DFT results

baria [No. 225], lattice parameters set to SrO values by GGA-PBEsol => birefringence n_∥ − n_⊥ relative to the optic axis 0.000
SnBiAuPd3 [No. 156] by MACE-MPA-0 (machine-learned potential) => shear modulus (VRH average) 9.80 GPa, polycrystalline Young's modulus (Hill) 28.42 GPa, elastic constant C11 128.3 GPa, elastic constant C12 94.69 GPa, elastic constant C13 77.19 GPa, elastic constant C33 107.9 GPa
GaBiSe2Te [No. 160] by PET-MAD-S 1.6+D3(BJ) (machine-learned potential) => minimum optical phonon frequency ω_min at the Γ point (imaginary modes negative) -36.91 cm-1
Ba2S3 [No. 109], +4.5% uniaxial strain parallel to [001] by GGA-PBEsol => atomic volume 28 Å³ per atom
Li3Na3Cl4I2 [No. 10], under biaxial strain of +3% in the (100) plane by PET-MAD-S 1.6+D3(BJ) (machine-learned potential) => strain-induced change in total energy 6.021 meV atom⁻¹, average in-plane stress (tensile positive) 1.362 GPa
ordered Sn0.5Ge0.5Te [No. 123] by DFT-LDA => atomic volume 28 Å³ per atom
NiAs-type nickel bismuthide, -1% uniaxial strain parallel to [0001] by GGA-PBEsol => atomic volume 19 Å³ per atom
rubidium fluoride [No. 216] by GGA-PBE => average high-frequency dielectric constant 1.798, zero-frequency electronic refractive index (directional average) 1.341, birefringence n_∥ − n_⊥ relative to the optic axis 0.000; vs lab value: RbF (Fm-3m): refractive index 1.389 (extrapolated to infinite wavelength); RbF (phase not stated): electronic permittivity 1.93 (squared refractive index extrapolated from visible to infinite wavelength)
AlBiSc2O6 [No. 146] by MACE-MPA-0 (machine-learned potential) => shear modulus (VRH average) 69.97 GPa, polycrystalline Young's modulus (Hill) 180.3 GPa, elastic constant C11 269.0 GPa, elastic constant C12 123.1 GPa, elastic constant C13 78.56 GPa, elastic constant C33 202.7 GPa
CuMgSrSb2 [No. 156] by RPBE => average DOS within approximately ±0.2 eV of the Fermi level 0.487 states/eV per atom
AgNaIBr [No. 160] by PET-MAD-S 1.6 (machine-learned potential) => elastic constant C44 9.57 GPa, VRH Poisson's ratio 0.344, longitudinal sound velocity v_l (polycrystalline) 2.815 km s⁻¹, polycrystalline shear wave velocity 1.371 km s⁻¹, elastic-constant Debye temperature T_D 150.8 K
Bi2O2Se [R3m] by rev-vdW-DF2 => average electron effective mass 0.33 m_e; vs lab value: Bi2O2Se (I4/mmm): electron mass 0.37 m_e (along c)
CdPb3S4 [No. 166], under biaxial strain of +1% in the (0001) plane by GGA-PBE => harmonic average of the effective mass of holes over crystal directions 0.329 m_e, strain-induced change in total energy 1.238 meV atom⁻¹, average in-plane stress (tensile positive) 0.839 GPa
LaAgO3 [Pm-3m], at 5 GPa by GGA-PBE => average DOS within approximately ±0.2 eV of the Fermi level 0.175 states/eV per atom
Al2ScYN4 [No. 8] by GGA-PBE => E_f -1.3 eV per atom
Sn2Cu3Ag3 [No. 25] by PET-OMat-S (machine-learned potential) => K_0 85 GPa
MoTiSe4 [No. 187] by PBE+D3(BJ) => atomic volume 20 Å³ per atom
tetragonal lead(II) titanate [No. 99], -3% uniaxial strain parallel to [100] by PET-OMAD-S (machine-learned potential) => atomic volume 13 Å³ per atom; vs lab value: unstrained PbTiO3 (P4mm): volume 12.67 Å³/atom (158 K, diffraction)
LuTaO4 [P-4m2] by GGA-PBEsol => harmonic average of the effective mass of holes over crystal directions 1.424 m_e
In2SeS [R3m] by HSE06@PBE => calculated energy band gap 1.2 eV
AlGaLu2O6 [No. 146], lattice parameters set to In2GaAlO6 values by GGA-PBE => minimum optical phonon frequency ω_min at the Γ point (imaginary modes negative) 123.6 cm-1
beta-Li3N [P63/mmc], +2.25% biaxial strain in the (10-10) plane, other dimensions held by HSE06@PBE => calculated E_g (direct) 3.341 eV
ordered GaAs0.6Sb0.4 [No. 160], under biaxial strain of +1.2% in the (11-20) plane by GGA-PBEsol => strain-induced change in total energy 2.274 meV atom⁻¹, average in-plane stress (tensile positive) 1.399 GPa
ZnCd2MgS4 [No. 156], ε = +1.6% along [11-20], all other strain components zero by DFT-LDA => average electron effective mass 0.14 m_e